Computed values

## Bi2AuGeSe5 (#10), gap: own, wavelength: 589, thickness: 500
r2SCAN+rVV10 (with r2SCAN's spin-orbit coupling added) results
theoretical band gap indirectness with SOC (E_dir − Eg): 0.02 eV

## K2Cd2O3 (potassium cadmium oxide) (#14)
HSE results
theoretical Eg: 1.93 eV

## MoGaB (molybdenum gallium boride) (#63)
PBEsol, at 300 K with vibrations results
PBEsol volume at 300 K including vibrational effects: 11.59 Å³ per atom

## YI3 (yttrium iodide) (#148)
a calculation of effective masses (r2SCAN on HSE06+D3's structure, without spin-orbit coupling) results
mean hole effective mass mh*: 0.85 mₑ
m*_DOS,e: 6.51 mₑ
lightest principal electron mass: 0.89 mₑ
energy separation to the next conduction band at the CBM: 0.30 eV
DOS effective mass md* for holes: 1.16 mₑ
smallest principal effective mass of holes: 0.39 mₑ

## NiPd2Te6 (nickel palladium telluride) (#164), wavelength: 633, thickness: 10
r2SCAN+rVV10 results
minimum plasma energy over polarizations: 4.81 eV

## AgCu2PSe3S (#31)
HSE results
theoretical Eg (direct): 1.70 eV

## LuSF (#129)
r²SCAN results
cell volume per atom: 15.3 Å³ per atom
observed: LuSF (R-3m): volume = 18.72 Å³/atom (diffraction)

## Ca5As3H (#193), without spin polarization
HSE results
cell volume per atom: 22.9 Å³ per atom